Simulation summary

Sr4Zn3HgO8 in R-3m by SG4 => average volume per atom 19 A^3/atom
Cu2NiAl3 in P4/mmm by PET-OMat-S (machine-learned potential) => average volume per atom 13 A^3/atom
rock-salt AlAs in Fm-3m by rSCAN => average volume per atom 18 A^3/atom; vs measured: AlAs (F-43m): volume = 22.67 Å³/atom (diffraction)
Zr2FeSi2 in P4/mbm by PET-OMat-S (machine-learned potential) => average volume per atom 16 A^3/atom
GdCoB2 in Cc by PBEsol => average volume per atom 13 A^3/atom
Zn2In2PNO2 in Pm by PBEsol => average volume per atom 16 A^3/atom
LiNbO3-type lithium tantalate by LDA => average volume per atom 10 A^3/atom; vs measured: volume = 10.57 Å³/atom (293 K, diffraction)
RhPt2Cu2Ni3 in C2/m by PBEsol => average volume per atom 12 A^3/atom
Hf2Te3 in R-3 by r²SCAN => average volume per atom 28 A^3/atom
MoNi3 in P63/mmc by SevenNet-l3i5 (machine-learned potential) => average volume per atom 12 A^3/atom; vs measured: MoNi3 (Pmmn): volume = 11.90 Å³/atom (diffraction)
NaBa3SrTa3O12 in R-3m by MACE-MPA-0 (machine-learned potential) => average volume per atom 15 A^3/atom
BaSrGa6Al2 in P4mm by PET-OMat-S (machine-learned potential) => average volume per atom 23 A^3/atom
Sc2CoSiGe in C2/m by MACE-MPA-0 (machine-learned potential) => average volume per atom 16 A^3/atom
α-copper(II) orthovanadate in P-1 by PET-OMat-S (machine-learned potential) => average volume per atom 13 A^3/atom; vs measured: volume = 11.98 Å³/atom (diffraction)
Pb6S2Te3Se in Cm by PBEsol => average volume per atom 30 A^3/atom
Ca2In2Bi3 in C2/m by PET-OMAD-S (machine-learned potential) (remark: doubtful: it relaxed to a cell whose proportions differ from the given one's by over 8%) => average volume per atom 32 A^3/atom